First-principles data

At the r2SCAN+rVV10 level, RbSbTe2 [C2/c] shows a mean atomic volume of 43 Å³/atom.
According to r2SCAN+rVV10, Cs4TlBr5 [C2/m] has a mean atomic volume of 37 Å³/atom.
At the rev-vdW-DF2 level, S6NH3 [P1] shows a mean atomic volume of 18 Å³/atom.
According to DFT (r2SCAN), Ga2ZnGeAs4 [I-4] has a mean atomic volume of 23 Å³/atom.
At the DFT (r2SCAN) level, Ti2TlCBi2 [P6_3/mmc] shows a mean atomic volume of 22 Å³/atom.
At the DFT (PBE) level, BaRu4B4 [P42/n] shows a mean atomic volume of 13 Å³/atom.
At the DFT (PBE) level, CuKS [Pnma] shows a mean atomic volume of 30 Å³/atom.
According to DFT (PBE), Ni4AlB4 [Immm] has a mean atomic volume of 9 Å³/atom.
According to DFT (r2SCAN), PbCsF3 [P2_13] has a mean atomic volume of 23 Å³/atom. As measured, PbCsF3 (Pm-3m) has a volume of 21.77 Å³/atom (diffraction).
At the DFT (PBE) level, HoV2B6 [P6/mmm] shows a mean atomic volume of 9 Å³/atom.
At the DFT (r2SCAN) level, Cu3LaBa2O6 [P4/mmm] shows a mean atomic volume of 15 Å³/atom.
At the r2SCAN+rVV10 level, PdBr2 [C2/m] shows a mean atomic volume of 27 Å³/atom. Measurements on PdBr2 (C2/c) find a volume of 27.39 Å³/atom (diffraction).
According to DFT (r2SCAN), tetragonal AgCsCl2 has a mean atomic volume of 32 Å³/atom. In the lab, AgCsCl2 (Cmcm) shows a volume of 29.84 Å³/atom (diffraction).
At the DFT (PBE) level, YNaI2Br2 [P2/m] shows a mean atomic volume of 54 Å³/atom.
According to DFT (r2SCAN), TiFe5S8 [R-3m] has a mean atomic volume of 18 Å³/atom.
At the r2SCAN+rVV10 level, PtNa2O2 [Immm] shows a mean atomic volume of 13 Å³/atom. In experiments on it, the volume is 13.71 Å³/atom (diffraction).
At the r2SCANh level, MgLi2S2 [P3m1] shows a mean atomic volume of 18 Å³/atom.
At the r2SCAN+U level, AuNiRbF6 [I-4] shows a mean atomic volume of 16 Å³/atom.
At the DFT (r2SCAN) level, AlFe5Mn2 [P4/mmm] shows a mean atomic volume of 13 Å³/atom.
According to DFT (r2SCAN), RhGdC6 [P-62m] has a mean atomic volume of 12 Å³/atom.
At the DFT (PBE) level, Mg2Li14Si3 [R3m] shows a mean atomic volume of 16 Å³/atom.
At the DFT (r2SCAN) level, HgMnBa7Ge [P4/nmm] shows a mean atomic volume of 50 Å³/atom.
According to r2SCAN+U, Cr3F7 [Cmcm] has a mean atomic volume of 13 Å³/atom.
According to DFT (r2SCAN), VTa3C3 [R3m] has a mean atomic volume of 12 Å³/atom.
According to rev-vdW-DF2, Bi2BaTe4 [R-3m] has a mean atomic volume of 37 Å³/atom.
At the DFT (r2SCAN) level, YCs3F6 [R-3c] shows a mean atomic volume of 24 Å³/atom. When YCs3F6 (I4/mmm) is measured, the volume is 23.21 Å³/atom (diffraction).
According to DFT (r2SCAN), Ta3HfC4 [Pm-3m] has a mean atomic volume of 11 Å³/atom.
According to DFT (PBE), TiMgN2 [R-3m] has a mean atomic volume of 10 Å³/atom.
At the DFT (r2SCAN) level, Hg6AuTb [Fm-3m] shows a mean atomic volume of 24 Å³/atom.
At the DFT (PBE) level, YTa4B4 [Immm] shows a mean atomic volume of 13 Å³/atom.
According to r2SCAN+rVV10, AgCs3Te [P6_3/mmc] has a mean atomic volume of 62 Å³/atom.
According to r2SCAN+U, MnCoCuF6 [P4_2nm] has a mean atomic volume of 12 Å³/atom.